Formula  Symmetry  Functional  Formation enthalpy [eV per atom]  measured
Nb₃YO₆  P6₃22, #182  r²SCAN  -2.97  -
Mg3Pt  P63/mmc  r²SCAN  -0.60  Mg3Pt (P63cm): formation enthalpy -215.6 kJ/mol (powder, 298 K, solution calorimetry)
SnCu₁₂Sr₅Si₆Se₂₄  C2, #5  r²SCANh  -0.81  -
Ca17CuMo6O35F  P1  r²SCAN  -2.88  -
Sm₉Si₂As₈  R3̄m, #166  r²SCAN  -1.62  -
Sc4C3  I-43d  r²SCAN+rVV10  -0.67  -
GaPdLa  Pnma, #62  r²SCAN  -0.89  -
Mo₂BeLi₂Si₃N₈  P6₃/mmc, #194  r²SCAN+rVV10  -1.20  -
Ga₇GeTcSi₇O₂₈  P1, #1  r²SCAN  -2.41  -
CdPt₂HfAs₂  I4̄2d, #122  r²SCAN  -0.65  -
TaCu₂RbS₄  C2/m, #12  r²SCAN  -0.94  -
NaReO4  I41/a  r²SCAN  -1.98  formation enthalpy -1042 kJ/mol, or -1.8 eV/atom (298.15 K)